{"compound": "triclinic PbSnCd2As2Sb2", "space_group": "P1", "method": "r2SCAN", "crystallographic density Dx [g cm⁻³]": 6.056, "mean nearest-neighbour (NN) spacing [angstrom]": 2.704, "unit cell dimension a [angstrom]": 6.394, "lattice constant b [angstrom]": 6.398, "lattice parameter c [angstrom]": 7.736, "average distance between Sn and its 4 nearest neighbours [angstrom]": 2.735}
{"compound": "cubic InCo4Se8", "space_group": "F-43m", "system": "Bi at the In position (Bi_In), 1 of 4 replaced", "method": "optB88-vdW", "near-Fermi-level density of states (DOS, window half-width ≈ 0.4 eV) [states/eV per atom]": 0.665}
{"compound": "orthorhombic ZnSn3O4", "space_group": "Amm2", "system": "sheet, layer count 1", "method": "r2SCAN", "remark": "doubtful: it includes the strain energy of another functional's geometry", "formation energy [eV/atom]": -1.27}
{"compound": "cubic InZnPd2", "space_group": "Fm-3m", "method": "vdW-DF-C09", "near-Fermi-level density of states (DOS, window half-width ≈ 0.4 eV) [states/eV per atom]": 0.344}
{"compound": "tetragonal AlMoHf6", "space_group": "I4/mmm", "method": "LDA", "remark": "doubtful: it includes the strain energy of another functional's geometry", "formation energy [eV/atom]": -0.09}
{"compound": "monoclinic Sc4GeO8", "space_group": "C2/m", "method": "r2SCAN", "electron effective mass [m_0]": 0.95}
{"compound": "tetragonal GaPdZr2", "space_group": "P4/mmm", "system": "(110)-oriented surface, 6.4 Å slab", "method": "r2SCAN", "E_surf [J/m²]": 1.58}
{"compound": "tetragonal Al3Ni2Mn", "space_group": "P4/mmm", "system": "(110)-oriented surface, 4.0 Å slab", "method": "HSE12", "remark": "doubtful: it includes the strain energy of another functional's geometry", "E_surf [J/m²]": 1.54}
{"compound": "tetragonal ZnPd14Sc", "space_group": "P4/mmm", "system": "neutral Pd-site vacancy (V_Pd) (site 2 of 5), supercell size: 32 atoms", "method": "HSE06", "near-Fermi-level density of states (DOS, window half-width ≈ 0.4 eV) [states/eV per atom]": 0.732}
{"compound": "tetragonal MoTiN", "space_group": "P4/nmm", "method": "PBEsol", "cell volume per atom [Å3/atom]": 11.6}
{"compound": "CrB-type nickel monoboride", "method": "PBEsol", "cell volume per atom [Å3/atom]": 7.8, "measured": "volume = 8.02 Å³/atom (diffraction)"}
{"compound": "tetragonal Sn3CdSe4", "space_group": "P4/mmm", "system": "(110)-oriented surface, 8.8 Å slab", "method": "r2SCAN", "E_surf [J/m²]": 0.26}
{"compound": "trigonal VNbTaN3", "space_group": "P3m1", "system": "C at the N position (C_N) (next to 3 Nb and 3 Ta), with 8.33% carbon", "method": "revTPSS", "R(589 nm) [%]": 47.76, "index of refraction at 589 nm": 4.448, "optical extinction coefficient at a wavelength of 589 nm": 2.092, "index of refraction at 193 nm": 2.457, "optical extinction coefficient at a wavelength of 193 nm": 2.486}
{"compound": "monoclinic PtCa2As2", "space_group": "C2/m", "method": "r2SCAN", "cell volume per atom [Å3/atom]": 22.5}
{"compound": "CrAl12", "space_group": "Im-3", "method": "PBEsol", "Poisson's ratio νH in the Hill approximation": 0.239, "polycrystalline P-wave velocity [km s⁻¹]": 7.604, "transverse sound velocity vt of the polycrystalline aggregate [km s⁻¹]": 4.455, "Debye temperature ΘD from the average sound velocity [K]": 584.1}
{"compound": "tetragonal OsRb2O4", "space_group": "I-42m", "system": "(101)-oriented surface, 10.2 Å slab", "method": "MS1", "E_vac − E_VBM [eV]": 4.05}
{"compound": "RuNbO4", "space_group": "I41md", "method": "PBEsol", "remark": "doubtful", "Hill-averaged shear modulus GH [GPa]": 103.2, "E_Hill [GPa]": 272.8, "C11 [GPa]": 558.8, "C12 [GPa]": 48.78, "C13 [GPa]": 179.9, "C33 [GPa]": 365.4}
{"compound": "hexagonal Ga4SeS3", "space_group": "P-6m2", "system": "Al at the Ga position (Al_Ga) (site 3 of 4), 1 of 32 replaced", "method": "DD-r2SCANH", "calculated maximum gap around the Fermi energy [eV]": 2.572, "calculated highest occupied to lowest unoccupied eigenvalue gap [eV]": 2.572}
{"compound": "monoclinic aluminum orthoniobate", "space_group": "C2/m", "system": "Ir at the Nb position (Ir_Nb), with 25% iridium", "method": "rVV10", "total spin magnetic moment of the cell [μ_B]": 2.001, "highest spin moment of any atom [μ_B]": 1.032}
{"compound": "CaLaAl2Si2", "space_group": "P-3m1", "system": "Na substituting for Ca, 1 in 4", "method": "r2SCAN+D3(BJ)", "near-Fermi-level density of states (DOS, window half-width ≈ 0.4 eV) [states/eV per atom]": 0.406}
{"compound": "Sr2Pd4ZnP3", "space_group": "P-4m2", "system": "Cu substituting for Pd (site 1 of 3), 1 in 16", "method": "HSE06", "substitution energy E_sub [eV]": 0.73}
{"compound": "aluminium trichloride (AlCl3)", "system": "Zn at the Al position (Zn_Al) in a sheet, 1 of 8 replaced", "method": "HSE06", "E_vac − E_VBM [eV]": 8.51}
{"compound": "orthorhombic RuMg2H4", "space_group": "Cmcm", "system": "Rh at the Ru position (Rh_Ru), 1 of 8 replaced", "method": "r2SCAN", "substitution energy E_sub [eV]": 0.53}
{"compound": "tetragonal ZnIrMg4", "space_group": "I4/mcm", "system": "Cu at the Ir position (Cu_Ir), 1 of 8 replaced", "method": "TM", "remark": "doubtful: it includes the strain energy of another functional's geometry", "substitution energy E_sub [eV]": 0.98}